First-principles data

When TaYB4 (space group No. 191) (spin-unpolarized) is calculated with r2SCAN, the formation energy per atom is -0.79 eV per atom.
Experiment gives BaPb (Cmcm) a formation enthalpy of -36 kcal/mol (298 K). We ran r2SCAN on BaPb (space group Cmcm) and found that its formation energy per atom is -0.79 eV per atom.
We ran r2SCAN on Sc4Sr3O9 (space group No. 155) and found that its formation energy per atom is -3.52 eV per atom.
When HoNaSe2 (space group No. 166) is calculated with r2SCAN, the formation energy per atom is -2.00 eV per atom.
When TiNi2Si (space group No. 225) is calculated with r2SCAN, the formation energy per atom is -0.64 eV per atom.
When Pd2ZrP2 (space group No. 164) is calculated with r2SCAN, the formation energy per atom is -0.90 eV per atom.
We ran r2SCAN on brannerite-type V2ZnO6 and found that its formation energy per atom is -2.34 eV per atom.
When MoTl2F6 (space group No. 164) is calculated with r2SCAN+U, the formation energy per atom is -2.46 eV per atom.
Experiment gives RbPO3 (P21/c) a formation enthalpy of -1237 kJ/mol (298.15 K, National Bureau of Standards evaluation of decomposition pressures). When RbPO3 (space group No. 62) is calculated with HSE06+D3, the formation energy per atom is -2.41 eV per atom.
As measured, PtS2 (P-3m1) has a formation enthalpy of -108.8 kJ/mol. When 1T-PtS2 is calculated with r2SCAN+D4, the formation energy per atom is -0.45 eV per atom.
We ran r2SCAN+U on BaGa2O9As2 (space group No. 5) and found that its formation energy per atom is -1.99 eV per atom.
We ran r2SCAN+rVV10 on AuRbS2 (space group No. 127) and found that its formation energy per atom is -0.70 eV per atom.